Computed values

Within r²SCAN, TiTe (space group P-6m2) is found to have an atomic volume of 21.2 Å³ per atom. Measurements on TiTe (P63/mmc) find a volume of 20.34 Å³/atom (diffraction).

Within r2SCAN+U, Li2FeTeO6 (space group P-1) is found to have a ρ of 4.97 g cm⁻³ and a signed distance to the hull of all other phases (positive above) of 119 meV per atom.

NbMnRh6 (space group Fm-3m, No. 225) was studied in GGA-PBE, where its magnetization M equals 0.31 μ_B/atom.

Ca2CoPaO6 (space group R-3, No. 148) was studied in r2SCAN+U, where its calculated direct band gap equals 3.14 eV.

Within r2SCAN+rVV10, Cu2MoSe4 (space group I-42m, No. 121) is found to have an average electron effective mass of 1.65 m_0.

Li4Au2InGe (space group P-4m2, No. 115) was studied in r²SCAN, where its atomic volume equals 15.8 Å³ per atom.

Within r²SCAN, Te7O12F4 (space group P1, No. 1) is found to have a calculated direct band gap of 3.66 eV and a calculated band gap with SOC of 3.47 eV.

Hg5Re2O10 (space group P2_1/c, No. 14) was studied in r2SCAN+rVV10, where its average electron effective mass equals 0.40 m_0.

Within HSE06, NaCuS (space group P-6m2, No. 187) is found to have a calculated direct band gap of 1.51 eV.

Within r2SCAN with independent particles and HSE06's gap, where absorption reaches 1 per μm, Nb2O5 (niobia) (space group I4_1/amd, No. 141) (remark: by direct transitions alone, 0.85 eV above the indirect gap) is found to have an E(α = 1 μm⁻¹) of 3.85 eV.

Rb2TlPb3F9 (space group P3c1, No. 158) was studied in at 0 K, r2SCAN, where its maximum clamped Pockels coefficient r^S equals 7.60 pm/V, its constant-strain EO figure of merit n³r in the most favorable direction equals 37.1 pm/V and its highest ratio of constant-strain n³r to relative permittivity along the field equals 2.74 pm/V.

CeRhPN (space group P4/nmm, No. 129) was studied in r²SCAN, where its calculated E_gap equals 0.00 eV.